ordered GeS1.75Se0.25 (No. 156) | PET-MAD-S 1.6+D3(BJ) (machine-learned potential) | shear modulus (Hill average): 24.50 GPa | Young's modulus (Hill average): 62.75 GPa | elastic constant C11: 143.9 GPa | elastic constant C12: 57.67 GPa | elastic constant C13: 12.56 GPa | elastic constant C33: 51.05 GPa
NbAs (No. 109), on the lattice of NbP | PBEsol | shear modulus (Hill average): 112.6 GPa | Young's modulus (Hill average): 296.2 GPa | elastic constant C11: 409.5 GPa | elastic constant C12: 248.0 GPa | elastic constant C13: 204.5 GPa | elastic constant C33: 316.6 GPa
ordered NaTa0.5Nb0.5O3 (No. 146) | MACE-MPA-0 (machine-learned potential) | shear modulus (Hill average): 57.58 GPa | Young's modulus (Hill average): 147.2 GPa | elastic constant C11: 208.3 GPa | elastic constant C12: 68.72 GPa | elastic constant C13: 64.09 GPa | elastic constant C33: 186.7 GPa
TiNbAlC (P-6m2) | PET-OMAD-S (machine-learned potential) | shear modulus (Hill average): 105.2 GPa | Young's modulus (Hill average): 254.5 GPa | elastic constant C11: 280.8 GPa | elastic constant C12: 77.06 GPa | elastic constant C13: 81.90 GPa | elastic constant C33: 271.9 GPa
Pb3Sn (No. 12) | PET-OMAD-S (machine-learned potential) (remark: doubtful) | shear modulus (Hill average): 8.29 GPa | Young's modulus (Hill average): 23.35 GPa | Poisson's ratio (Hill average): 0.408 | longitudinal speed of sound in a polycrystal: 2.252 km/s | transverse speed of sound in a polycrystal: 0.886 km/s | elastic Debye temperature: 97.17 K
CsScPBr (No. 160) | MACE-MPA-0 (machine-learned potential) | shear modulus (Hill average): 15.26 GPa | Young's modulus (Hill average): 39.46 GPa | elastic constant C11: 52.90 GPa | elastic constant C12: 28.48 GPa | elastic constant C13: 14.99 GPa | elastic constant C33: 63.18 GPa
ordered In0.5Ga0.5N (No. 156) | LDA | shear modulus (Hill average): 74.52 GPa | Young's modulus (Hill average): 194.0 GPa | elastic constant C11: 262.0 GPa | elastic constant C12: 113.0 GPa | elastic constant C13: 99.04 GPa
CuAu-I ordered In0.5Ga0.5As (No. 115) | PET-OMAD-S (machine-learned potential) | shear modulus (Hill average): 28.84 GPa | Young's modulus (Hill average): 74.15 GPa | energy relative to the P3m1 structure: -12.46 meV/atom | Poisson's ratio (Hill average): 0.286 | Vickers hardness (empirical estimate): 4.354 GPa | longitudinal speed of sound in a polycrystal: 4.196 km/s
IrAl3 (No. 25) | PET-OMAD-S (machine-learned potential) | shear modulus (Hill average): 58.44 GPa | Young's modulus (Hill average): 155.3 GPa | Poisson's ratio (Hill average): 0.329 | longitudinal speed of sound in a polycrystal: 5.384 km/s | transverse speed of sound in a polycrystal: 2.718 km/s | elastic Debye temperature: 373.5 K
Sc2Ru3Co3C2 (No. 115) | PET-OMat-S (machine-learned potential) | shear modulus (Hill average): 111.5 GPa | Young's modulus (Hill average): 284.3 GPa | elastic constant C11: 397.9 GPa | elastic constant C12: 116.6 GPa | elastic constant C13: 117.0 GPa | elastic constant C33: 391.9 GPa
ordered CdS0.5Se0.5 (No. 115) | Stillinger-Weber (force field) | shear modulus (Hill average): 35.94 GPa | Young's modulus (Hill average): 89.14 GPa | elastic constant C11: 107.6 GPa | elastic constant C12: 26.48 GPa | elastic constant C13: 37.36 GPa | elastic constant C33: 96.96 GPa
Ba2ScSbS6 (No. 225) | PET-OMat-S (machine-learned potential) | shear modulus (Hill average): 34.28 GPa | Young's modulus (Hill average): 85.93 GPa | elastic constant C11: 112.6 GPa | elastic constant C12: 30.82 GPa | elastic constant C44: 30.46 GPa
ZrTi2Cr2N5 (No. 160) | PET-OMat-S (machine-learned potential) | shear modulus (Hill average): 144.4 GPa | Young's modulus (Hill average): 359.6 GPa | elastic constant C11: 457.4 GPa | elastic constant C12: 162.5 GPa | elastic constant C13: 138.2 GPa | elastic constant C33: 345.4 GPa
ordered Ga1.5Al0.5NP (No. 8) | PET-MAD-S 1.6 (machine-learned potential) | shear modulus (Hill average): 61.27 GPa | Young's modulus (Hill average): 155.6 GPa | Poisson's ratio (Hill average): 0.269 | Vickers hardness (empirical estimate): 9.252 GPa | longitudinal speed of sound in a polycrystal: 6.677 km/s | transverse speed of sound in a polycrystal: 3.752 km/s
ordered AlTe0.5Se0.5 (No. 160) | PBE+D3(BJ) | shear modulus (Hill average): 17.70 GPa | Young's modulus (Hill average): 43.87 GPa | elastic constant C11: 81.40 GPa | elastic constant C12: 20.90 GPa | elastic constant C13: 9.95 GPa
InBNP (No. 156), on the lattice of GaBNP | PBE | shear modulus (Hill average): 43.80 GPa | Young's modulus (Hill average): 123.8 GPa | elastic constant C11: 353.9 GPa | elastic constant C12: 152.5 GPa | elastic constant C13: 149.4 GPa
Cu2HgSiO4 (No. 164) | SevenNet-l3i5 (machine-learned potential) | shear modulus (Hill average): 18.74 GPa | Young's modulus (Hill average): 53.92 GPa | elastic constant C11: 165.9 GPa | elastic constant C12: 122.4 GPa | elastic constant C13: 118.8 GPa | elastic constant C33: 311.7 GPa
B5AlSb6 (No. 8) | SevenNet-0 (machine-learned potential) | shear modulus (Hill average): 32.37 GPa | Young's modulus (Hill average): 87.47 GPa | Poisson's ratio (Hill average): 0.351 | Vickers hardness (empirical estimate): 4.888 GPa | longitudinal speed of sound in a polycrystal: 4.979 km/s | transverse speed of sound in a polycrystal: 2.386 km/s
ordered Cd0.25Zn0.75Se (No. 156) | PET-OMAD-S (machine-learned potential) | shear modulus (Hill average): 23.22 GPa | Young's modulus (Hill average): 61.42 GPa | elastic constant C11: 87.39 GPa | elastic constant C12: 43.69 GPa | elastic constant C13: 36.28 GPa | elastic constant C33: 113.3 GPa
C15 ZrZn2 | MACE-MPA-0 (machine-learned potential) | shear modulus (Hill average): 50.87 GPa | Young's modulus (Hill average): 129.8 GPa | elastic constant C11: 169.3 GPa | elastic constant C12: 60.34 GPa | elastic constant C44: 48.59 GPa | Poisson's ratio (Hill average): 0.276
Ir3Cu5 (No. 35) | PET-OMat-S (machine-learned potential) | shear modulus (Hill average): 67.98 GPa | Young's modulus (Hill average): 183.0 GPa | Poisson's ratio (Hill average): 0.346 | longitudinal speed of sound in a polycrystal: 4.513 km/s | transverse speed of sound in a polycrystal: 2.191 km/s | elastic Debye temperature: 310.9 K
ZrSe2 (No. 164) | PBE+D3(BJ) | shear modulus (Hill average): 26.88 GPa | Young's modulus (Hill average): 64.30 GPa | elastic constant C11: 112.6 GPa | elastic constant C12: 22.67 GPa | elastic constant C13: 7.98 GPa | elastic constant C33: 47.20 GPa
RuCoGeSi (No. 99) | SevenNet-0 (machine-learned potential) | shear modulus (Hill average): 20.31 GPa | Young's modulus (Hill average): 58.89 GPa | elastic constant C11: 246.9 GPa | elastic constant C12: 149.3 GPa | elastic constant C13: 180.5 GPa | elastic constant C33: 249.4 GPa
ordered Hg0.5Zn0.5Se (No. 156) | PET-OMat-S (machine-learned potential) | shear modulus (Hill average): 19.15 GPa | Young's modulus (Hill average): 50.66 GPa | elastic constant C11: 71.27 GPa | elastic constant C12: 36.11 GPa | elastic constant C13: 31.27 GPa | elastic constant C33: 90.39 GPa
cubic Mg2Si | PBEsol | shear modulus (Hill average): 46.38 GPa | Young's modulus (Hill average): 109.3 GPa | elastic constant C11: 119.3 GPa | elastic constant C12: 25.32 GPa | elastic constant C44: 45.99 GPa | Poisson's ratio (Hill average): 0.178; vs experimental value: shear modulus = 47.6 GPa (Voigt average from measured stiffnesses), Young's modulus = 120 GPa (antifluorite), C11 = 121 GPa (single crystal, 298 K, adiabatic), C12 = 22 GPa (300 K), C44 = 46.4 GPa (single crystal, 298 K, adiabatic), Poisson's ratio = 0.18
ordered Sn0.1Si0.4Ge0.5 (No. 119) | PBE | shear modulus (Hill average): 48.79 GPa | Young's modulus (Hill average): 117.7 GPa | elastic constant C11: 139.4 GPa | elastic constant C12: 18.23 GPa | elastic constant C13: 42.33 GPa
zinc-blende CdSe (F-43m) | MACE-MPA-0 (machine-learned potential) | shear modulus (Hill average): 12.49 GPa | Young's modulus (Hill average): 33.83 GPa | elastic constant C11: 47.66 GPa | elastic constant C12: 34.29 GPa | elastic constant C44: 18.96 GPa | Poisson's ratio (Hill average): 0.354; vs experimental value: CdSe (F-43m): Young's modulus = 53 GPa (film, on GaSb (211)B substrate, nanoindentation); CdSe (P63mc): shear modulus = 15 GPa (polycrystal, 298 K), Poisson's ratio = 0.37
Cu2CdSnO4 (No. 149) | MACE-MPA-0 (machine-learned potential) | shear modulus (Hill average): 30.48 GPa | Young's modulus (Hill average): 83.14 GPa | highest zone-centre vibration of the computed cell: 643.1 cm⁻¹ | energy relative to the P-3m1 order: -183.7 meV/atom
Ga2AlP2Sb (No. 156) | r2SCAN | shear modulus (Hill average): 45.93 GPa | Young's modulus (Hill average): 114.1 GPa | elastic constant C11: 142.4 GPa | elastic constant C12: 41.17 GPa | elastic constant C13: 35.33 GPa
CSi9 (R3m) | MACE-MPA-0 (machine-learned potential) | shear modulus (Hill average): 45.03 GPa | Young's modulus (Hill average): 115.4 GPa | elastic constant C11: 149.5 GPa | elastic constant C12: 54.64 GPa | elastic constant C13: 50.55 GPa | elastic constant C33: 183.2 GPa
SiC (No. 187) | GFN1-xTB (tight binding) | shear modulus (Hill average): 121.5 GPa | Young's modulus (Hill average): 302.5 GPa | elastic constant C11: 375.6 GPa | elastic constant C12: 113.6 GPa | elastic constant C13: 88.93 GPa | elastic constant C33: 447.4 GPa; vs experimental value: SiC (hexagonal (α), P63mc): shear modulus = 168.3 GPa (293 K); SiC (hexagonal, P63mc): Young's modulus = 400 GPa
zinc-blende InSb (F-43m) | optB88-vdW | shear modulus (Hill average): 18.44 GPa | Young's modulus (Hill average): 47.57 GPa | elastic constant C11: 54.08 GPa | elastic constant C12: 29.53 GPa | elastic constant C44: 24.23 GPa | Poisson's ratio (Hill average): 0.290; vs experimental value: shear modulus = 22.1 GPa (isotropic average of measured elastic constants), Young's modulus = 61.9 GPa (zincblende, isotropic polycrystal average), C11 = 67 GPa (single crystal, 298 K), C12 = 35.8 GPa (zincblende), C44 = 30.2 GPa (cubic, single crystal, 298 K), Poisson's ratio = 0.298 (isotropic average of measured elastic constants)